## Th2Mn3Co (No. 194)
DFT (r2SCAN) results
K_0: 77 GPa

## Ta4CuC3 (No. 194)
DFT (r2SCAN) results
K_0: 253 GPa

## MgV3O4 (No. 221)
r2SCAN+U results
K_0: 180 GPa

## CoAl2 (No. 225)
DFT (r2SCAN) results
K_0: 127 GPa

## SiO2 (P3121)
r2SCAN+rVV10 results
K_0: 43 GPa
measured: bulk modulus 36.5 GPa (quartz, isotropic polycrystalline average)

## Sc2Be6C4O (No. 166)
DFT (r2SCAN) results
K_0: 195 GPa

## MoCrC2 (No. 25)
DFT (PBEsol) results
K_0: 363 GPa

## Cs2CuF6 (I4/mmm)
DFT (r2SCAN) results
K_0: 19 GPa

## Be(PF6)F (R-3)
r2SCAN+rVV10 results
K_0: 13 GPa

## Li3Be2(PO4)F4 (No. 146)
DFT (r2SCAN) results
K_0: 75 GPa

## LaCo4Ru (No. 65)
DFT (r2SCAN) results
K_0: 141 GPa

## vanadium dioxide (No. 29)
r2SCAN+U results
K_0: 234 GPa
measured: VO2 (monoclinic M1, P21/c): bulk modulus 194 GPa (single crystal, 300 K, single-crystal XRD equation of state)